Relaxed structures from a DFT study of Ba on Si's site in Si3N4 (P63/m)

They can include metastable forms and reference structures, such as a clean host or a free molecule. Learned potentials proposed many of the starting structures, and made any amorphous part.

A periodic cell (BaN48Si35, net moment 2 μB), relaxed in HSE06:
84
Lattice="3.8028 -6.5866 5.8122 -7.6055 0 5.8122 -3.8028 -6.5866 -5.8122" pbc="T T T"
Ba -3.82 -6.21 -5.031
N -2.799 -8.72 -2.181
N -6.313 -6.403 -2.151
N -2.381 -4.566 -2.212
N -1.178 -11.131 -0.928
Si -3.615 -9.211 -0.722
N -5.186 -8.507 -0.734
N -1.437 -6.759 -0.728
N -8.99 -6.747 -0.705
Si -6.163 -5.411 -0.741
Si -1.594 -5.033 -0.744
N -4.737 -4.45 -0.73
N -1.365 -1.908 -0.699
N 0.002 -8.679 0.648
N -7.555 -8.781 0.734
N -2.819 -8.718 0.723
Si -5.983 -8.063 0.734
Si -8.875 -7.725 0.733
Si -1.412 -7.71 0.728
N -6.194 -6.348 0.734
N -2.385 -4.558 0.726
Si -3.995 -3.933 0.71
N -3.854 -2.211 0.709
Si -2.307 -1.544 0.731
Si -5.455 -11.64 2.196
N -3.904 -10.926 2.17
Si -3.598 -9.234 2.183
N -5.185 -8.52 2.191
N -8.974 -6.753 2.182
N -1.428 -6.758 2.179
Si -6.168 -5.414 2.193
Si 1.41 -5.403 2.18
Si -1.585 -5.044 2.179
Si -9.057 -4.948 2.164
N -4.767 -4.423 2.17
N 0.013 -4.377 2.197
Si 0.224 -2.679 2.188
Si -7.361 -2.617 2.195
N -1.367 -1.917 2.162
Si -2.55 -11.958 2.25
N -1.168 -11.058 2.302
N -7.475 -4.326 2.268
Si -0.228 -10.525 3.546
Si -7.811 -10.468 3.649
N -0.004 -8.776 3.563
N -2.792 -8.697 3.622
Si 1.584 -8.109 3.624
Si -8.992 -7.703 3.641
Si -1.378 -7.722 3.614
N -6.187 -6.362 3.645
N 1.355 -6.377 3.634
N -2.435 -4.589 3.624
Si -4.015 -3.892 3.619
N -3.812 -2.186 3.614
Si -2.236 -1.5 3.636
N -6.237 -11.189 3.672
N -7.612 -8.753 3.706
Si -6.002 -8.08 3.652
N -6.587 -2.108 3.665
Si -5.168 -1.112 3.65
N -3.682 -10.917 5.008
Si -5.267 -11.542 5.116
Si -3.563 -9.21 5.077
N -5.151 -8.521 5.083
N -1.392 -6.767 5.075
Si -6.212 -5.412 5.094
Si 1.168 -5.426 5.079
Si -1.66 -5.051 5.09
N -7.598 -4.373 5.111
N -4.834 -4.361 5.067
N -0.106 -4.326 5.095
Si -7.377 -2.675 5.095
N -5.927 -11.047 6.547
N -2.79 -8.708 6.542
Si -5.986 -8.096 6.543
Si -1.393 -7.707 6.54
N -6.118 -6.341 6.545
N -2.483 -4.646 6.543
Si -4.026 -3.9 6.526
N 1.204 -6.382 6.555
N -6.539 -2.159 6.551
N -5.147 -8.51 8.01
N -1.428 -6.772 8
N -4.81 -4.361 7.985

A periodic cell (BaN48Si35, charge +1, net moment 3 μB), relaxed in HSE06:
84
Lattice="3.8028 -6.5866 5.8122 -7.6055 0 5.8122 -3.8028 -6.5866 -5.8122" pbc="T T T"
Ba -3.808 -6.149 -5.034
N -2.801 -8.729 -2.179
N -2.391 -4.583 -2.198
N -6.326 -6.395 -2.142
N -1.172 -11.133 -0.929
Si -3.619 -9.214 -0.72
N -5.186 -8.503 -0.733
N -9 -6.765 -0.712
N -1.438 -6.766 -0.723
Si -6.155 -5.42 -0.729
Si -1.599 -5.044 -0.721
N -4.747 -4.443 -0.723
N -1.36 -1.896 -0.699
N -7.554 -8.786 0.734
N -2.817 -8.728 0.725
N 0.008 -8.705 0.656
Si -5.983 -8.07 0.735
Si -8.877 -7.746 0.734
Si -1.408 -7.725 0.729
N -6.201 -6.352 0.739
N -2.393 -4.561 0.735
Si -3.997 -3.927 0.717
N -3.849 -2.208 0.71
Si -2.303 -1.538 0.73
Si -5.459 -11.647 2.172
N -3.905 -10.933 2.186
Si -3.602 -9.236 2.183
N -5.187 -8.522 2.194
N -8.985 -6.769 2.188
N -1.419 -6.77 2.176
Si -6.158 -5.421 2.193
Si 1.4 -5.397 2.175
Si -1.588 -5.054 2.182
N -4.775 -4.418 2.172
N 0.004 -4.374 2.191
N -7.489 -4.33 2.244
Si 0.218 -2.677 2.188
Si -7.37 -2.607 2.192
N -1.358 -1.89 2.16
Si -2.547 -11.96 2.253
N -1.152 -11.07 2.301
Si -9.03 -5.01 2.254
Si -7.825 -10.471 3.633
Si -0.239 -10.521 3.56
N -0.001 -8.781 3.567
N -2.791 -8.71 3.623
Si 1.583 -8.103 3.625
Si -1.377 -7.727 3.614
N -6.198 -6.362 3.643
N 1.357 -6.373 3.628
N -2.438 -4.596 3.623
Si -4.013 -3.895 3.621
N -3.809 -2.188 3.613
Si -2.235 -1.494 3.638
Si -5.17 -1.132 3.633
N -6.247 -11.208 3.661
N -7.614 -8.762 3.712
Si -6.008 -8.081 3.652
Si -8.998 -7.723 3.657
N -6.59 -2.119 3.659
Si -5.242 -11.602 5.024
N -3.697 -10.919 5.038
Si -3.57 -9.197 5.078
N -5.16 -8.525 5.085
N -1.39 -6.773 5.073
Si -6.217 -5.407 5.091
Si 1.167 -5.426 5.073
Si -1.657 -5.058 5.082
N -7.607 -4.372 5.099
N -4.839 -4.36 5.064
N -0.104 -4.329 5.097
Si -7.383 -2.672 5.094
N -5.811 -11.03 6.545
N -2.792 -8.713 6.541
Si -5.992 -8.075 6.541
Si -1.391 -7.711 6.534
N -6.129 -6.334 6.541
N -2.485 -4.648 6.531
Si -4.028 -3.906 6.52
N -6.55 -2.142 6.55
N 1.234 -6.374 6.555
N -5.16 -8.518 8.004
N -1.427 -6.777 7.995
N -4.818 -4.36 7.976

A periodic cell (BaN48Si35, net moment 2 μB), relaxed in DD-RSH-CAM with forces of up to 0.11 eV/Å left:
84
Lattice="3.8028 -6.5866 5.8122 -7.6055 0 5.8122 -3.8028 -6.5866 -5.8122" pbc="T T T"
Ba -3.819 -6.2 -5.193
N -2.816 -8.711 -2.194
N -6.238 -6.374 -2.182
N -2.368 -4.574 -2.199
N -1.202 -11.039 -0.857
Si -3.602 -9.241 -0.732
N -5.175 -8.502 -0.737
N -8.958 -6.753 -0.713
N -1.456 -6.765 -0.735
Si -6.151 -5.398 -0.736
Si -1.577 -5.048 -0.732
N -4.721 -4.445 -0.706
N -1.375 -1.912 -0.719
N -7.554 -8.779 0.731
N -2.825 -8.728 0.727
Si -5.987 -8.063 0.726
Si -8.876 -7.731 0.733
Si -1.424 -7.712 0.717
N -6.182 -6.342 0.728
N -2.381 -4.563 0.729
Si -3.981 -3.926 0.741
N -3.851 -2.206 0.711
Si -2.307 -1.534 0.712
N 0.006 -8.652 0.804
N -1.365 -1.904 2.141
Si -2.637 -12.008 2.19
Si -5.483 -11.631 2.202
N -3.915 -10.917 2.164
Si -3.627 -9.213 2.178
N -5.201 -8.511 2.191
N -8.988 -6.763 2.181
N -1.439 -6.768 2.171
Si -6.165 -5.41 2.197
Si 1.411 -5.401 2.174
Si -9.057 -4.971 2.16
Si -1.576 -5.048 2.182
N -4.767 -4.413 2.183
N 0.01 -4.37 2.179
Si 0.223 -2.673 2.175
Si -7.371 -2.621 2.191
N -7.48 -4.331 2.267
N -1.156 -11.164 2.415
Si -0.164 -10.496 3.637
N -0.013 -8.785 3.579
N -2.794 -8.714 3.612
Si 1.574 -8.083 3.606
Si -8.997 -7.721 3.638
Si -1.388 -7.719 3.612
N -6.181 -6.36 3.642
N 1.28 -6.394 3.59
N -2.433 -4.592 3.623
Si -4.001 -3.881 3.629
N -3.793 -2.168 3.61
Si -2.208 -1.502 3.626
Si -5.166 -1.118 3.646
N -6.238 -11.191 3.688
Si -7.867 -10.501 3.72
N -7.622 -8.762 3.719
Si -6.032 -8.085 3.653
N -6.586 -2.108 3.657
N -3.668 -10.915 5
Si 1.241 -5.372 5.009
Si -5.25 -11.542 5.108
Si -3.572 -9.205 5.075
N -5.164 -8.527 5.079
N -1.424 -6.782 5.074
Si -6.196 -5.403 5.087
Si -1.651 -5.062 5.087
N -7.592 -4.374 5.103
N -4.824 -4.348 5.07
N -0.109 -4.343 5.081
Si -7.382 -2.678 5.083
N -5.908 -11.068 6.545
N -2.793 -8.713 6.541
Si -5.981 -8.073 6.538
Si -1.398 -7.709 6.537
N 1.208 -6.373 6.523
N -6.111 -6.328 6.532
N -2.48 -4.646 6.538
Si -4.024 -3.902 6.546
N -6.548 -2.149 6.534
N -5.148 -8.505 8.004
N -1.405 -6.765 8
N -4.812 -4.363 7.993

A periodic cell (BaN48Si35, charge +1, net moment 3 μB), relaxed in DD-RSH-CAM with forces of up to 0.11 eV/Å left:
84
Lattice="3.8028 -6.5866 5.8122 -7.6055 0 5.8122 -3.8028 -6.5866 -5.8122" pbc="T T T"
Ba -3.808 -6.255 -5.114
N -2.803 -8.731 -2.182
N -6.233 -6.375 -2.177
N -2.376 -4.577 -2.204
N -1.19 -11.121 -0.938
Si -3.62 -9.218 -0.726
N -5.18 -8.494 -0.734
N -8.972 -6.757 -0.714
N -1.451 -6.765 -0.728
Si -6.157 -5.393 -0.732
Si -1.583 -5.044 -0.733
N -4.732 -4.436 -0.707
N -1.368 -1.913 -0.709
N -7.549 -8.781 0.736
N -2.807 -8.748 0.726
N 0.002 -8.676 0.742
Si -5.987 -8.053 0.73
Si -8.87 -7.735 0.73
Si -1.419 -7.704 0.725
N -6.188 -6.339 0.728
N -2.379 -4.56 0.731
Si -3.982 -3.929 0.737
N -3.85 -2.208 0.708
Si -2.303 -1.556 0.723
Si -2.644 -12.004 2.213
Si -5.472 -11.645 2.192
N -3.917 -10.913 2.163
Si -3.625 -9.211 2.182
N -5.198 -8.508 2.191
N -8.985 -6.767 2.181
N -1.431 -6.763 2.178
Si -6.166 -5.407 2.195
Si 1.418 -5.398 2.171
Si -9.055 -4.967 2.159
Si -1.578 -5.045 2.182
N -4.768 -4.411 2.18
N 0.017 -4.38 2.195
Si 0.229 -2.685 2.182
Si -7.365 -2.623 2.189
N -1.359 -1.912 2.151
N -7.481 -4.33 2.261
N -1.17 -11.141 2.41
Si -7.812 -10.465 3.636
Si -0.168 -10.491 3.64
N -0.006 -8.773 3.555
N -2.791 -8.714 3.616
Si 1.594 -8.1 3.613
Si -9.003 -7.71 3.643
Si -1.391 -7.72 3.612
N -6.186 -6.356 3.643
N 1.359 -6.378 3.622
N -2.431 -4.589 3.624
Si -4.004 -3.882 3.624
N -3.795 -2.171 3.612
Si -2.214 -1.503 3.628
Si -5.169 -1.123 3.645
N -6.243 -11.2 3.672
N -7.618 -8.756 3.734
Si -6.013 -8.071 3.657
N -6.587 -2.112 3.657
N -3.684 -10.919 5
Si 1.155 -5.426 5.048
Si -5.263 -11.553 5.113
Si -3.572 -9.21 5.077
N -5.162 -8.527 5.082
N -1.392 -6.774 5.072
Si -6.202 -5.406 5.089
Si -1.664 -5.057 5.088
N -7.596 -4.378 5.107
N -4.83 -4.35 5.063
N -0.112 -4.331 5.094
Si -7.375 -2.685 5.086
N -5.933 -11.083 6.545
N -2.793 -8.71 6.537
Si -5.981 -8.079 6.542
Si -1.396 -7.715 6.536
N 1.21 -6.377 6.537
N -6.111 -6.332 6.539
N -2.485 -4.653 6.54
Si -4.021 -3.898 6.521
N -6.539 -2.163 6.542
N -5.147 -8.51 8.004
N -1.4 -6.771 7.997
N -4.806 -4.355 7.977
